r²SCAN run on KCu4Te4Se in Immm finished: theoretical energy band gap = 0.0 eV
HSE run on ordered Hg0.5Zn0.5Te in R3m finished: theoretical energy band gap = 0.8 eV
HSE run on Cl3Na4PZn in P-3m1 finished: theoretical energy band gap = 2.3 eV
HSE run on pyrochlore O7Ti2Y2 finished: theoretical energy band gap = 4.5 eV
HSE run on barium calcium molybdenum oxide Ba3CaMoO7 in P2/m finished: theoretical energy band gap = 3.0 eV
r²SCAN run on Tl2S in P63mc finished: theoretical energy band gap = 0.2 eV; vs expt.: Tl2S (R-3): band gap 1.0 eV (approximate)
HSE run on cubic Ca3Cl3P finished: theoretical energy band gap = 2.8 eV
HSE run on PbO in Pbcm finished: theoretical energy band gap = 3.2 eV; vs expt.: band gap 2.67 eV (orthorhombic, 300 K, indirect)
r²SCAN run on beryllium titanium oxide Be2TiO4 in P21212 finished: theoretical energy band gap = 3.3 eV
r²SCAN run on titanium cobalt germanide TiCoGe in P-62m finished: theoretical energy band gap = 0.0 eV
HSE run on Rb3Pb3BiO6 in R3 finished: theoretical energy band gap = 2.9 eV
HSE run on Zn2P2Se6 in C2/m finished: theoretical energy band gap = 2.2 eV
GW (G0W0@r²SCAN) run on ClFHRb in R3m finished: theoretical energy band gap = 8.8 eV
HSE run on tin tungsten oxide SnWO4 in P2/c finished: theoretical energy band gap = 3.3 eV; vs expt.: SnWO4 (β, cubic, P213): band gap 2.6 eV
GGA-PBEsol run on titanium gallium carbide Ti2Ga2C in P63/mmc finished: theoretical energy band gap = 0.0 eV
HSE run on calcium copper zinc phosphide Ca2CuZn2P3 in P63/mmc finished: theoretical energy band gap = 0.9 eV
HSE run on BaAuHSe in R3m finished: theoretical energy band gap = 3.5 eV
HSE run on B2BaO8Sn4 in C2/c finished: theoretical energy band gap = 1.9 eV
HSE run on Mg2SiO4 in I-42d finished: theoretical energy band gap = 6.2 eV; vs expt.: Mg2SiO4 (forsterite, Pnma): band gap 8.7 eV (300 K, normal-incidence specular reflectance)
r²SCAN run on mercury cadmium antimonide Hg6CdSb in I4/mmm finished: theoretical energy band gap = 0.0 eV
DD-r²SCANH with spin-orbit coupling run on rosiaite-type O6Sb2Sr finished: theoretical energy band gap = 6.5 eV; vs expt.: band gap 5.0 eV (powder, optical)
r²SCAN run on Tc2Be intermetallic in I4/mcm finished: theoretical energy band gap = 0.0 eV
HSE run on bismuth cadmium tantalum oxide Bi2CdTa2O9 in I4/mmm finished: theoretical energy band gap = 2.9 eV
r²SCAN run on niobium boride NbB12 in Fm-3m finished: theoretical energy band gap = 0.0 eV